First-principles data

monoclinic Hg3GeF6 in #12
functional: rev-vdW-DF2
volume: 18.4 Å³ per atom

Ge2OF2 in P-1
functional: r²SCAN+rVV10
volume: 15.8 Å³ per atom

fluorite-type HgF2
functional: DFT (r2SCAN)
volume: 14.2 Å³ per atom
measured: volume 14.17 Å³/atom (diffraction)

trigonal Cd2SeCl2 in #156
functional: r²SCAN+D4
volume: 26.3 Å³ per atom

cubic AgBC4N4 in #215
functional: DFT (r2SCAN)
volume: 18.9 Å³ per atom

orthorhombic TlF in #63
functional: r²SCAN+rVV10
volume: 25.1 Å³ per atom
measured: TlF (Pma2): volume 21.63 Å³/atom (diffraction)

monoclinic RbKSiS3 in #12
functional: r²SCAN+rVV10
volume: 27.6 Å³ per atom

TlHgI in P4/nmm
functional: hybrid DFT (HSE06)
volume: 46.5 Å³ per atom

orthorhombic Tm2S3 in #62
functional: DFT (r2SCAN)
volume: 20.6 Å³ per atom
measured: Tm2S3 (R-3c): volume 24.11 Å³/atom (diffraction)

orthorhombic Ca3Ni2Ge3 in #63
functional: DFT (r2SCAN)
volume: 19.8 Å³ per atom

orthorhombic BaMgF4 in #36
functional: DFT (r2SCAN)
volume: 14.5 Å³ per atom
measured: volume 14.50 Å³/atom (200 K, diffraction)

SrCa2Pd in Cmcm
functional: DFT-PBEsol
volume: 32.2 Å³ per atom

tetragonal Li2MgCdSb2 in #115
functional: hybrid DFT (HSE06)
volume: 24.6 Å³ per atom

hexagonal SrPdAs in #194
functional: DFT (r2SCAN)
volume: 23.8 Å³ per atom

orthorhombic Cs2Te2O5 in #44
functional: DFT (r2SCAN)
volume: 22.5 Å³ per atom

Li5VO2F4 in P-3m1
functional: hybrid DFT (HSE06)
volume: 8.4 Å³ per atom

orthorhombic WTe2I in #59
functional: r²SCAN+rVV10
volume: 29.7 Å³ per atom

LuHfW3Re in R3m
functional: DFT (r2SCAN)
volume: 18.3 Å³ per atom

tetragonal Pd5GaBi in #123
functional: DFT (r2SCAN)
volume: 16.8 Å³ per atom

A15 Ti3Ir
functional: DFT (r2SCAN)
volume: 15.8 Å³ per atom
measured: volume 15.71 Å³/atom (diffraction)

CuGaGe2P4 in P-42c
functional: DFT (r2SCAN)
volume: 19.4 Å³ per atom

orthorhombic Mg2PdGa3 in #63
functional: DFT (r2SCAN)
volume: 16.9 Å³ per atom

tetragonal ZrNb4 in #139
functional: DFT (r2SCAN)
volume: 19.0 Å³ per atom

rhombohedral Ca5Au2Te2 in #166
functional: r²SCAN+rVV10
volume: 31.5 Å³ per atom

tetragonal K2BaBr4 in #122
functional: r²SCAN+rVV10
volume: 33.0 Å³ per atom

LuNiOsH6 in R3m
functional: DFT (r2SCAN)
volume: 8.8 Å³ per atom

orthorhombic Li4BaCd in #63
functional: DFT (r2SCAN)
volume: 27.4 Å³ per atom

tetragonal KInSe2 in #122
functional: r²SCAN+rVV10
volume: 31.5 Å³ per atom
measured: KInSe2 (C2/c): volume 31.17 Å³/atom (diffraction)

hexagonal Li2Ni12P7 in #174
functional: DFT (r2SCAN)
volume: 11.6 Å³ per atom
measured: volume 12.07 Å³/atom (diffraction)

rhombohedral Ba2PbTiO6 in #166
functional: DFT (r2SCAN)
volume: 14.2 Å³ per atom

Sc2ReC3 in P63/mmc
functional: DFT (r2SCAN)
volume: 11.3 Å³ per atom

tetragonal HfTiNiRh5 in #123
functional: DFT-PBEsol
volume: 13.8 Å³ per atom